First-principles data

Task: estimate the r²SCAN+rVV10 result for cubic germanium telluride (GeTe) (#216) (remark: doubtful: it includes the strain energy of another functional's geometry).
Answer: formation energy 0.32 eV/atom
In experiments on GeTe (R3m), the formation enthalpy is -7.8 kcal/mol (298 K).

Q: What does r²SCAN+rVV10 give for monoclinic TaNbP2 (#8)?
A: The theoretical energy band gap is 0.00 eV.

Q: What does PBE give for hexagonal CsTiBr3 (#194) (+1% strain applied along the [1-100] axis)?
A: The electronic DOS in a window of about ±0.2 eV centered on the Fermi energy is 0.745 states/eV per atom, the DOS spin polarization near EF is 82.81 %, the largest on-site spin moment is 1.152 μB, the total energy per atom referenced to zero strain is 0.052 meV atom⁻¹ and the uniaxial stress (tension positive) is 0.154 GPa.

Task: estimate the PET-OMat-S (machine-learned potential) result for wurtzite H4NF (biaxially strained by -0.5% in the (0001) plane).
Answer: V/N 10.2 Å^3/atom
When unstrained H4NF (P63mc) is measured, the volume is 10.17 Å³/atom (diffraction).

Task: estimate the PBE+U result for cubic Cs4MnCu3F12 (#229).
Answer: largest on-site spin moment 4.510 μB

Task: estimate the PBEsol result for orthorhombic KBiSn2O6 (#38) (at 8 GPa).
Answer: V/N 13.0 Å^3/atom

Q: What does optB86b-vdW give for rhombohedral ScInO3 (#155) (remark: doubtful: it includes the strain energy of another functional's geometry)?
A: The formation energy is -2.74 eV/atom.

Q: What does r²SCAN give for Ti2Nb3N5 (C2/m)?
A: The formation energy is -1.50 eV/atom.

Q: What does r²SCAN give for hexagonal Zr2Mo2C3Si (#186) (-2% strain applied along the [0001] axis)?
A: The electronic DOS in a window of about ±0.4 eV centered on the Fermi energy is 0.349 states/eV per atom, the total energy per atom referenced to zero strain is 4.627 meV atom⁻¹ and the uniaxial stress (tension positive) is -5.533 GPa.

Task: estimate the LDA result for tetragonal Ba2SrCaTi4O12 (#139) (biaxially strained by +1% in the (110) plane).
Answer: lattice constant a 5.501 Å, c-axis lattice parameter 15.67 Å, mass per unit volume 5.505 g cm⁻³, average nearest-neighbor distance 2.093 Å, shortest Ti nearest-neighbour distance 1.908 Å and maximum distance from Ti to its first-shell neighbors 2.009 Å

Task: estimate the r²SCAN result for monoclinic PbSnBr2I2 (#6) (remark: doubtful).
Answer: hole eff. mass (directional harmonic avg.) 2.475 m₀

Q: What does LDA give for rhombohedral CdP2SnS6 (#148) (ordered, space group R-3, 100% unlike pairs)?
A: The theoretical energy band gap is 1.32 eV.